DFT (PBEsol) predicts that MgHg$_2$SSe$_2$ (Cmc2$_1$) has an atomic volume of 26.6 Å³/atom. DFT (PBEsol) predicts that TaNi$_2$Ge$_3$ (P4/mmm) has an atomic volume of 13.8 Å³/atom. SevenNet-l3i5 (machine-learned potential) predicts that the barium lanthanum ruthenium oxide Ba₂LaRuO₆ (Fm3̄m, cubic) (remark: not the ground state) has an atomic volume of 16.2 Å³/atom. In experiments on Ba2LaRuO6 (P-1), the volume is 15.59 Å³/atom (diffraction). DFT (r2SCAN) gives Ag$_4$AuSnBiSb (I2$_1$2$_1$2$_1$) an atomic volume of 21.2 Å³/atom. PET-OMat-S (machine-learned potential) predicts that MgHfCd$_2$ (P4/mmm) has an atomic volume of 21.2 Å³/atom. DFT (PBEsol) gives FeCoPd$_2$As$_2$ (P$\bar{4}$m2) an atomic volume of 13.5 Å³/atom. hybrid DFT (HSE06) gives ordered Zr$_4$Zn$_{0.5}$Cd$_{1.5}$O (P1) an atomic volume of 19.0 Å³/atom. hybrid DFT (HSE06) gives Cu$_2$Co$_8$Ni (C2/m) (remark: doubtful: the cell isn't fully relaxed) an atomic volume of 11.9 Å³/atom. DFT (PBEsol) gives half-Heusler TmPtSb an atomic volume of 23.1 Å³/atom. DFT (PBEsol) predicts that Ba$_3$Sr$_2$Ca (Cmmm) has an atomic volume of 52.4 Å³/atom. rev-vdW-DF2 predicts that OsO$_2$BrCl (Fmm2) (remark: doubtful: it relaxed to a cell whose proportions differ from the given one's by over 8%) has an atomic volume of 20.0 Å³/atom. HISS predicts that Nb$_8$Ni$_3$Pt (I4mm) has an atomic volume of 15.8 Å³/atom. PET-OMAD-S (machine-learned potential) predicts that Ir$_3$Rh$_3$Al$_2$ (Pmmm) has an atomic volume of 13.7 Å³/atom. CHGNet 0.3.0 (machine-learned potential) predicts that GdAlH6 (R-3m) has an atomic volume of 8.8 Å³/atom. DFT (PBEsol) gives MnCo$_2$Sn$_3$ (Cmmm) an atomic volume of 17.0 Å³/atom. PET-OMat-S (machine-learned potential) gives CoGa2Al6 (P-62m) an atomic volume of 16.0 Å³/atom. r2SCAN+SOC gives Zr4SiGe7 (Cm) an atomic volume of 18.1 Å³/atom. DFT (r2SCAN) predicts that ordered FeSn$_{0.75}$Ge$_{0.25}$ (P4/mmm) has an atomic volume of 14.0 Å³/atom. DFT (LDA) predicts that Sr$_2$CuSb (I4/mmm) has an atomic volume of 27.6 Å³/atom. DFT (PBEsol) predicts that ordered CuCNSe$_{0.5}$S$_{0.5}$ (Pm) has an atomic volume of 17.8 Å³/atom. hybrid DFT (HSE06) gives Zn$_3$SnSi$_2$O$_9$ (C2) an atomic volume of 14.3 Å³/atom. DFT (PBEsol) gives the manganese gold nitride Mn₂AuN (R3̄m, rhombohedral) an atomic volume of 11.4 Å³/atom. hybrid DFT (HSE06) predicts that BeZnTe2 (Pmc21) has an atomic volume of 25.5 Å³/atom. PET-MAD-S 1.6 (machine-learned potential) predicts that InSnSb (R3m) has an atomic volume of 30.3 Å³/atom. SevenNet-0 (machine-learned potential) predicts that ordered LiBa$_{0.5}$Ca$_{0.5}$P (C2/m) has an atomic volume of 22.4 Å³/atom. SOGGA predicts that HfIr$_2$Ga (Fmmm) has an atomic volume of 15.2 Å³/atom. hybrid DFT (HSE06) predicts that Zr$_3$MoZn$_2$ (Cmmm) has an atomic volume of 18.6 Å³/atom. DFT (r2SCAN) predicts that LaCo$_2$GeN (Cmcm) has an atomic volume of 14.6 Å³/atom. DFT (LDA) gives Mg$_2$Sc$_2$RhAg$_3$ (I4/mmm) an atomic volume of 17.0 Å³/atom. SevenNet-0+D3(BJ) (machine-learned potential) gives Al$_2$GaP$_2$As (Imm2) an atomic volume of 21.0 Å³/atom. hybrid DFT (HSE06) gives Mg4TeSe3 (Pm-3m) an atomic volume of 21.8 Å³/atom. hybrid DFT (HSE06) gives MoRu$_2$Co (Pmm2) an atomic volume of 12.9 Å³/atom.